Calculated properties

Task: estimate the DFT (PBE) result for HfWO$_{4}$ (hafnium tungsten oxide) in No. 4 (uniaxially strained by +3.6% along [100]).
Answer: atomic volume 11.3 A^3/atom

Task: estimate the GFN1-xTB (tight binding) result for ordered Sn$_{0.375}$Ge$_{0.625}$ in No. 156.
Answer: atomic volume 27.3 A^3/atom

Task: estimate the PET-OMAD-S (machine-learned potential) result for rock-salt CsCl in Fm-3m.
Answer: atomic volume 40.9 A^3/atom
Experimentally, it has a volume of 43.24 Å³/atom (diffraction).

Q: What does DFT (PBEsol) give for ordered InAl$_{0.5}$Ga$_{0.5}$O$_{3}$ in No. 8?
A: The atomic volume is 11.4 A^3/atom.

Task: estimate the DFT (LDA) result for As1 Br1 Hg2 in No. 160.
Answer: atomic volume 30.2 A^3/atom

Q: What does PET-OMat-S (machine-learned potential) give for ordered CdS$_{0.5}$Se$_{0.25}$Te$_{0.25}$ in No. 8 (under biaxial strain of -2% in the (001) plane)?
A: The atomic volume is 28.9 A^3/atom.

Task: estimate the MACE-MPA-0 (machine-learned potential) result for mohite (dicopper tin trisulfide) (uniaxially strained by -0.8% along [010]).
Answer: atomic volume 20.3 A^3/atom
Experimentally, unstrained Cu2SnS3 (Cc) has a volume of 20.11 Å³/atom (diffraction).

Q: What does PET-OMat-S (machine-learned potential) give for MgCuSe2 in Pmn21?
A: The atomic volume is 23.8 A^3/atom.

Task: estimate the DFT (r2SCAN) result for cubic perovskite SRO (at p = 12 GPa) (remark: not the ground state).
Answer: atomic volume 11.6 A^3/atom
Measurements on SrRuO3 (Pnma) at ambient pressure find a volume of 12.08 Å³/atom (diffraction).

Q: What does DFT (PBEsol) give for ordered GaSb$_{0.75}$As$_{0.25}$ in No. 215 (uniaxially strained by -2% along [001])?
A: The atomic volume is 26.9 A^3/atom.

Q: What does MACE-MPA-0 (machine-learned potential) give for the Cr-Fe-Sn compound Cr$_{3}$Fe$_{3}$Sn$_{2}$ in No. 187?
A: The atomic volume is 14.1 A^3/atom.

Q: What does DFT (PBE) give for Ca1 Ir1 O1 S2 in No. 63 (at p = 10 GPa)?
A: The atomic volume is 15.1 A^3/atom.

Task: estimate the DFT (LDA) result for ordered YSc$_{0.5}$Al$_{0.5}$N$_{2}$ in No. 166 (under biaxial strain of +1.5% in the (10-10) plane).
Answer: atomic volume 11.9 A^3/atom

Task: estimate the GFN1-xTB (tight binding) result for Al1 B3 N4 in No. 115 (under biaxial strain of -3% in the (110) plane).
Answer: atomic volume 6.9 A^3/atom

Q: What does DFT (PBE) give for the Fe-Co-Pt-Ni compound Fe$_{2}$Co$_{2}$PtNi in No. 99?
A: The atomic volume is 12.1 A^3/atom.

Task: estimate the rev-vdW-DF2 result for ordered W$_{0.5}$Mo$_{0.5}$SeTe in No. 8 (uniaxially strained by -1.2% along [010]).
Answer: atomic volume 22.9 A^3/atom

Q: What does BLYP give for tetragonal indium monotelluride?
A: The atomic volume is 38.9 A^3/atom.
When InTe (Fm-3m) is measured, the volume is 29.22 Å³/atom (diffraction).

Task: estimate the DFT (PBE) result for FeRhPdNi in Pmmm.
Answer: atomic volume 13.3 A^3/atom

Task: estimate the DFT (PBEsol) result for zirconium nitride in No. 194.
Answer: atomic volume 11.9 A^3/atom
Experiment gives ZrN (Fm-3m) a volume of 11.99 Å³/atom (diffraction).

Task: estimate the DFT (PBEsol) result for the Nb-Ir-Al compound NbIrAl$_{2}$ in No. 119.
Answer: atomic volume 15.1 A^3/atom

Q: What does PET-OMat-S (machine-learned potential) give for B11 TiAg (at p = 6 GPa)?
A: The atomic volume is 16.6 A^3/atom.
Measurements on TiAg (P4/mmm) at ambient pressure find a volume of 17.17 Å³/atom (diffraction).

Task: estimate the MACE-MPA-0 (machine-learned potential) result for NbWMoSi$_{6}$ (niobium tungsten molybdenum silicide) in No. 44 (at p = 2 GPa).
Answer: atomic volume 13.8 A^3/atom

Task: estimate the DFT (r2SCAN) result for yttrium orthoaluminate in No. 155 (under biaxial strain of +2% in the (0001) plane).
Answer: atomic volume 11.6 A^3/atom
Measurements on unstrained YAlO3 (P63/mmc) find a volume of 12.34 Å³/atom (diffraction).

Task: estimate the PET-MAD-S 1.6 (machine-learned potential) result for ordered PbS$_{0.5}$Se$_{0.5}$ in No. 129.
Answer: atomic volume 28.2 A^3/atom

Task: estimate the PW91 result for Ba$_{2}$SrO$_{3}$ (barium strontium oxide) in No. 164 (at p = 3 GPa).
Answer: atomic volume 19.6 A^3/atom

Task: estimate the DFT (PBE) result for 1T-RhTe2 in P-3m1.
Answer: atomic volume 24.7 A^3/atom
Experimentally, RhTe2 (Pa-3) has a volume of 22.27 Å³/atom (diffraction).

Q: What does DFT (PBEsol) give for Ti$_{2}$Ni$_{2}$AlSb (titanium nickel aluminum antimonide) in No. 160?
A: The atomic volume is 16.0 A^3/atom.

Task: estimate the MACE-MPA-0 (machine-learned potential) result for the Mn-Cu-Hg compound MnCuHg$_{2}$ in No. 123.
Answer: atomic volume 17.7 A^3/atom

Task: estimate the DFT (PBEsol) result for ordered Ga$_{0.5}$Al$_{0.5}$P in No. 160 (under biaxial strain of -2.4% in the (0001) plane).
Answer: atomic volume 19.6 A^3/atom

Q: What does optB88-vdW give for Bi1 Ca4 O1 P1 in No. 107 (under biaxial strain of -0.5% in the (100) plane)?
A: The atomic volume is 24.2 A^3/atom.

Q: What does DFT (PBE) give for HfSnSi2O8 in I-4m2?
A: The atomic volume is 11.1 A^3/atom.

Q: What does SevenNet-0 (machine-learned potential) give for ordered PbZr$_{0.5}$Ti$_{0.5}$O$_{3}$ in No. 160?
A: The atomic volume is 14.0 A^3/atom.